Simulation summary

Crystal, Symmetry, System, Theory, Result, measured
zircon-type holmium vanadate, -, -, DFT (PBEsol), volume 13.1 Å³/atom, volume 13.30 Å³/atom (diffraction)
Mg4Rh5Zn, P4/mmm, "neutral Zn vacancy, 40-atom cell", DFT-LDA, density of states within about 0.4 eV of the Fermi level 0.940 states/eV per atom, -